DFT results

AgUOsO6 [P2_1] by r2SCAN → largest atomic moment 1.12 μB, magnetisation 0.00 T, lead of parallel spins over the best other order -92.3 meV per magnetic atom
α-sodium manganese dioxide [C2/m] by r2SCAN+U+rVV10 → largest atomic moment 3.32 μB, magnetisation 0.00 T, lead of parallel spins over the best other order -50 meV per magnetic atom [experiment: ordered moment = 2.92 μB (for Mn)]
Ag3Mo3F22 [P4/m] by r2SCAN+U → largest atomic moment 0.33 μB, magnetisation 0.02 T, size of the spin polarisation at Fermi level 100 %, lead of parallel spins over the best other order 10 meV per magnetic atom
IrReO4 [Cmmm] by PBEsol (remark: the magnetic order is undecided) → largest atomic moment 0.39 μB, magnetisation 0.00 T, size of the spin polarisation at Fermi level 0.0 %, lead of parallel spins over the best other order -1 meV per magnetic atom
CsZnFeF6 [Imma] by r2SCAN+U → largest atomic moment 4.07 μB, magnetisation 0.00 T, lead of parallel spins over the best other order -35.2 meV per magnetic atom
Mg4Fe3O7 [R3] by r2SCAN+rVV10 → largest atomic moment 3.41 μB, magnetisation 0.00 T, lead of parallel spins over the best other order -16 meV per magnetic atom
NaBaFe2O6 [R-3m] by r2SCAN+U → largest atomic moment 3.85 μB, magnetisation 0.38 T, lead of parallel spins over the best other order -24 meV per magnetic atom
Cs2CrBr2Cl2 [Cmce] by PBE → largest atomic moment 3.38 μB, magnetisation 0.19 T, lead of parallel spins over the best other order 0.0 meV per magnetic atom
neptunium diselenide [Cmcm] by r2SCAN+rVV10 → largest atomic moment 3.56 μB, size of the spin polarisation at Fermi level 90 %
RbYbPt3 [P-3m1] by r2SCAN → largest atomic moment 0.47 μB, magnetisation 0.05 T, size of the spin polarisation at Fermi level 83 %, lead of parallel spins over the best other order 2 meV per magnetic atom
Fe2(PO4)Cl [I4_1/a] by r2SCAN+U → largest atomic moment 3.47 μB, magnetisation 0.00 T, lead of parallel spins over the best other order -21 meV per magnetic atom
ScMnCoNi3 [R3m] by r2SCAN → largest atomic moment 3.98 μB, magnetisation 1.05 T, size of the spin polarisation at Fermi level 34 %, lead of parallel spins over the best other order 49 meV per magnetic atom